Computed values

crystal, symmetry, case, functional, remark, result, lab value
LiBiO2, "Ibam, No. 72", -, r²SCAN, -, total magnetic moment per atom 0.0 μB per atom, -
RbBiHgSe3, Cmcm, -, r2SCAN+rVV10, -, enthalpy of formation -0.7 eV atom⁻¹, -
Ta2B3Se, "P-3m1, No. 164", -, PBE, -, ρ 10.09 g cm⁻³; energy above the lowest-energy combination of other phases -19 meV per atom; cohesive energy per atom 6.99 eV atom⁻¹; density of states at the Fermi energy 0.32 per eV per atom, -
K2PbIn2O6, "C2/m, No. 12", -, r²SCAN, -, ion-clamped dielectric constant (r²SCAN) 3.59, -
Rh3Sn4, "I4_1/a, No. 88", -, r²SCAN, -, volume per atom 20 A^3/atom, -
ScRuSb, "Pnma, No. 62", -, r²SCAN, -, calculated energy gap 0.0 eV, -
Ti2Os, "I4/mmm, No. 139", -, anisotropic Eliashberg theory in PBEsol, -, superconducting critical temperature Tc (anisotropic Migdal–Eliashberg) 0.8 K, -
Pt5InP, "P4/mmm, No. 123", "wavelength: 633, thickness: 10", r²SCAN, -, lowest principal plasma energy 3.24 eV; spectral reflectance at 633 nm 58 %; plasmonic quality factor −ε1/ε2 at 633 nm 0.00; L* value 81; colour coordinate a* 0.00; CIE b* 0.00, -
LaCuSi, "P-6m2, No. 187", -, r²SCAN, -, ρ 5.95 g cm⁻³; energy above the lowest-energy combination of other phases 11 meV per atom; density of states at the Fermi energy 0.52 per eV per atom, -
BaNiS2, Cmcm, -, r2SCAN+rVV10, -, ρ 4.59 g cm⁻³; energy above the lowest-energy combination of other phases 34 meV per atom; cohesive energy per atom 4.77 eV atom⁻¹, "BaNiS2 (tetragonal, P4/nmm): density 4.94 g/cm³ (single crystal, directly measured density)"
CsCu3S2, P-3m1, -, HSE06, -, calculated energy gap 2.6 eV, -
MgCN2, "R-3m, No. 166", -, r²SCAN, -, high-frequency dielectric constant 3.21; wavenumber of the lowest optical phonon at the Γ point 260 cm^-1; wavenumber of the highest vibrational mode at the Brillouin zone center with TO–LO splitting 2284 cm^-1, -
ZrCuBi, "P6_3/mmc, No. 194", -, r2SCAN+rVV10, -, ρ 10.19 g cm⁻³; energy above the lowest-energy combination of other phases 265 meV per atom; cohesive energy per atom 4.29 eV atom⁻¹; density of states at the Fermi energy 0.80 per eV per atom, -
CaRhN, P42/mmc, -, PBEsol with the coupling to phonons, -, electronic heat capacity coefficient γel 5.46 mJ/(mol K²), -
Na2LaPdBi4, "P4/nmm, No. 129", -, r2SCAN+rVV10, -, volume per atom 27 A^3/atom, -
KAsS2, "P2_1/c, No. 14", spin-restricted, r2SCAN+rVV10, -, K0 14 GPa, -
Lu2O2S, "P-3m1, No. 164", -, HSE06, -, calculated Eg^dir 4.26 eV, "optical gap 4.48 eV (at an unstated temperature, by diffuse reflectance, on a powder)"
As2O, "Pmn2_1, No. 31", -, rev-vdW-DF2, -, calculated energy gap 0.7 eV, -
La2GeI2, "P-3m1, No. 164", temperature: 300, "Boltzmann equation in PET-MAD, on a structure that the potential relaxed and DFT didn't", -, "average κL at 300 K (MLIP, BTE) 3.04 W/mK; lattice contribution to the thermal conductivity at 300 K, maximum over all directions (Boltzmann transport, machine-learnt potential) 4.45 W/mK; Boltzmann-transport lattice thermal conductivity κl along the poorest-conducting direction at 300 K from a machine-learned force field 0.22 W/mK; MLIP-based Boltzmann-transport lattice thermal conductivity anisotropy (highest/lowest direction) at 300 K 19.90; mean phonon thermal conductivity κph at 300 K for isotopically pure material (Boltzmann transport, machine-learned force field) 3.05 W/mK; mean relative phonon linewidth at 300 K (BTE, machine-learning potential) 1.3 %", -
CaAuAl, "Pnma, No. 62", -, r²SCAN, -, fraction of incident solar radiation absorbed by a flat surface 37 %; plasmonic quality factor −ε1/ε2 at 300 nm 0.30; spectral reflectance at 300 nm 38 %; visible light transmittance of a film 10 nm thick 31 %; difference in reflectivity between polarization directions at a wavelength of 300 nm 10 points, -
Hg4As2BrCl, Pmma, -, r2SCAN+D4, -, ρ 7.50 g cm⁻³; energy above the lowest-energy combination of other phases 16 meV per atom, -
NbO2(ClO2), "Pnc2, No. 30", -, r2SCAN+rVV10, -, calculated energy gap 2.4 eV, -
GaSi2As, R3m, -, "r2SCAN with independent particles and HSE06's gap, where absorption reaches 1 per μm", "by direct transitions alone, 0.71 eV above the indirect gap", photon energy at which the absorption coefficient reaches 1 μm⁻¹ 2.02 eV, -
Ta5Mo2Re, "P4mm, No. 99", -, r²SCAN, -, enthalpy of formation -0.3 eV atom⁻¹, -
NaZr2N3, "C2/m, No. 12", -, r²SCAN, -, ρ 5.53 g cm⁻³; energy above the lowest-energy combination of other phases 44 meV per atom; cohesive energy per atom 6.02 eV atom⁻¹, -
PbHgF4, "P4/mmm, No. 123", -, r²SCAN, -, calculated energy gap 2.3 eV, -
Th3Pa2Sb4, "P6_3/mcm, No. 193", -, r2SCAN+rVV10, -, enthalpy of formation -0.8 eV atom⁻¹, -
AgInS2, "R-3m, No. 166", -, r²SCAN, -, high-frequency dielectric constant 9.76, -
KNa2BP2, "C2/m, No. 12", -, DD-RSH-CAM, -, calculated energy gap 3.3 eV, -
TlBiCl4, P2/c, -, r2SCAN+rVV10, -, volume per atom 31 A^3/atom, -
BiTaO4, "Pnna, No. 52", temperature: 300, "Boltzmann equation in PET-MAD, on a structure that the potential relaxed and DFT didn't", -, "average κL at 300 K (MLIP, BTE) 3.66 W/mK; lattice contribution to the thermal conductivity at 300 K, maximum over all directions (Boltzmann transport, machine-learnt potential) 4.77 W/mK; Boltzmann-transport lattice thermal conductivity κl along the poorest-conducting direction at 300 K from a machine-learned force field 3.06 W/mK; MLIP-based Boltzmann-transport lattice thermal conductivity anisotropy (highest/lowest direction) at 300 K 1.56; mean phonon thermal conductivity κph at 300 K for isotopically pure material (Boltzmann transport, machine-learned force field) 3.66 W/mK; mean relative phonon linewidth at 300 K (BTE, machine-learning potential) 2.6 %", -
Cs4HgTeF4, "P3m1, No. 156", -, rev-vdW-DF2, -, volume per atom 30 A^3/atom, -